## tetragonal SmRuGe [P4/nmm]
N12 results
net spin moment: 2.0 μB per atom

## AgAu2InBi2 [P-4m2]
DFT-r2SCAN results
DOS within ~0.2 eV of E<sub>F</sub>: 0.371 states/eV per atom

## orthorhombic V<sub>6</sub>MnCo [Cmmm], +0.75% (010) biaxial strain
HISS results
DOS within ~0.4 eV of E<sub>F</sub>: 0.701 states/eV per atom

## trigonal CaSn<sub>2</sub>Te<sub>3</sub> [P-3m1]
BEEF-vdW results
formation enthalpy: -0.7 eV per atom

## hexagonal ordered Mg<sub>0.5</sub>Zn<sub>0.5</sub>Se [P-6m2], uniaxially strained by +1% along [0001]
DFT (LDA) results
atomic volume: 23 Å^3/atom

## monoclinic ordered MgCu<sub>2</sub>Si<sub>0.5</sub>Ge<sub>0.5</sub>S<sub>3</sub>Se [Cm], P = 5 GPa
LAK results
orientationally averaged effective hole mass (harmonic average): 0.717 m0

## tetragonal Hf<sub>2</sub>Sn [I4/mmm]
DFT-r2SCAN results
remark: doubtful: the average over energy may be far from the value at the Fermi level itself, and can even change the other way
DOS within ~0.2 eV of E<sub>F</sub>: 0.456 states/eV per atom

## orthorhombic AuS<sub>2</sub>TaO<sub>7</sub> [Cmcm]
evGW@r2SCAN results
calculated E<sub>g</sub>^dir: 4.095 eV
median of the energy distribution of optical transitions: 10.48 eV

## K3VTe4 [I-43m]
PET-OMAD-S (machine-learned potential) results
formation enthalpy: -0.7 eV per atom

## orthorhombic HgCl<sub>2</sub> [Pnma], +4.5% (100) biaxial strain
evGW0@r2SCAN results
calculated E<sub>gap</sub>: 6.1 eV
measured: unstrained HgCl2 (Pnma): band gap = 4.4 eV

## tetragonal ZrCo<sub>2</sub>Si<sub>2</sub> [I4/mmm]
PBEsol+DMFT results
largest long-lived d-shell local moment in the paramagnetic state: 0.117 μ_B
max. d-shell μ<sub>inst</sub>: 1.351 μ_B
mass enhancement m*/m: 1.212

## Au
DFT (LDA) results
DOS within ~0.2 eV of E<sub>F</sub>: 0.282 states/eV per atom
average band velocity magnitude at E<sub>F</sub>: 13.46 10⁵ m/s

## monoclinic AsS [C2/c], P = 3 GPa
rev-vdW-DF2 results
longest As bond length in the first coordination shell: 2.284 Å
relative volume change: -12.87 %

## tetragonal Mg<sub>2</sub>GdLi [I4/mmm], keeping the Mg<sub>2</sub>GdAg lattice
PBEsol+SOC results
net spin moment: 0.0 μB per atom

## GaBrI2 [P-1], at 4 GPa
mBEEF results
calculated E<sub>g</sub>^dir: 2.161 eV

## trigonal Sn<sub>3</sub>SeTe<sub>2</sub> [P-3m1], keeping the Pb<sub>3</sub>SeTe<sub>2</sub> lattice
DFT-HSE06 results
calculated E<sub>gap</sub>: 0.3 eV

## monoclinic C<sub>7</sub>H<sub>13</sub>ClN<sub>2</sub>O<sub>5</sub> [P2<sub>1</sub>/c], +2.4% shear deformation between [001] and [010]
DFT (LDA) results
m<sub>e</sub>*: 3.69 m0

## orthorhombic CoAg<sub>5</sub> [Cmmm]
SevenNet-l3i5 (machine-learned potential) results
remark: not the ground state
lowest zone-center optical phonon frequency (negative if imaginary): 96.67 1/cm

## trigonal ordered In<sub>0.5</sub>Ga<sub>0.5</sub>P [P3m1]
DFT-PBEsol results
remark: without LO-TO splitting
highest Γ-point phonon frequency: 352 1/cm
measured: In0.5Ga0.5P (alloy, F-43m): highest zone-centre phonon = 372 cm⁻¹ (infrared transmission)

## trigonal ordered Mg<sub>0.125</sub>Cd<sub>0.5</sub>Zn<sub>0.375</sub>Se [P3m1]
CAM-B3LYP results
calculated E<sub>g</sub>^dir: 4.277 eV

## monoclinic Lu<sub>2</sub>C<sub>2</sub>N<sub>4</sub>O [C2/c], -1.5% (001) biaxial strain, out-of-plane dimension fixed
DFT-PBEsol results
E(ε) − E(0): 5.608 meV atom⁻¹
mean biaxial stress (tension positive): -4.808 GPa

## tetragonal Sr<sub>2</sub>LaMn<sub>2</sub>O<sub>7</sub> [I4mm], spins antiparallel between neighbouring (100) planes
DFT-r2SCAN results
mass per unit volume: 5.948 g/cm3
average nearest-neighbor distance ⟨d<sub>NN</sub>⟩: 2.085 Å

## orthorhombic HfPt<sub>6</sub>Ag [Amm2]
DFT-PBEsol results
atomic volume: 16 Å^3/atom

## tetragonal MnAlSn [P4/nmm], ↑↓↑↓ spin order
DFT-r2SCAN results
DOS within ~0.4 eV of E<sub>F</sub>: 0.453 states/eV per atom
maximum site-projected spin moment: 3.417 μ_B

## Ti3WRu3Co [P4mm]
DFT-HSE06 results
DOS within ~0.2 eV of E<sub>F</sub>: 0.243 states/eV per atom
near-E<sub>F</sub> spin polarization: 15.99 %
maximum site-projected spin moment: 1.940 μ_B

## InAlPBi [P3m1]
SevenNet-l3i5 (machine-learned potential) results
lowest zone-center optical phonon frequency (negative if imaginary): 47.96 1/cm

## orthorhombic ordered CuIn<sub>0.25</sub>Ga<sub>0.25</sub>Al<sub>0.5</sub>S<sub>2</sub> [Amm2]
DFT-HSE06 results
calculated E<sub>g</sub>^dir: 2.004 eV
median of the energy distribution of optical transitions: 7.218 eV

## orthorhombic Cu<sub>5</sub>Hg [Cmmm]
DFT-PBEsol results
θ<sub>D</sub> from the mean sound velocity: 281.6 K

## tetragonal MgZr<sub>3</sub>Pt<sub>2</sub> [P4/mmm]
DFT (LDA) results
remark: doubtful: it includes the strain energy of another functional's geometry
formation enthalpy: -0.6 eV per atom

## tetragonal Fe<sub>3</sub>InCd<sub>2</sub> [P4/mmm]
DFT (LDA) results
DOS within ~0.2 eV of E<sub>F</sub>: 0.911 states/eV per atom
near-E<sub>F</sub> spin polarization: -56.25 %
arithmetic mean of the Voigt and Reuss shear moduli: 51.72 GPa
isotropic Young's modulus in the Voigt–Reuss–Hill (VRH) scheme: 137.5 GPa
stiffness matrix element C11: 243.8 GPa
stiffness matrix element C12: 62.68 GPa

## monoclinic Mo<sub>2</sub>As<sub>2</sub>P [Cm]
r2SCAN+SOC results
remark: doubtful: it includes the strain energy of another functional's geometry
formation enthalpy: -0.4 eV per atom

## tetragonal SrInN [P4/nmm]
rev-vdW-DF2 results
DOS within ~0.2 eV of E<sub>F</sub>: 0.176 states/eV per atom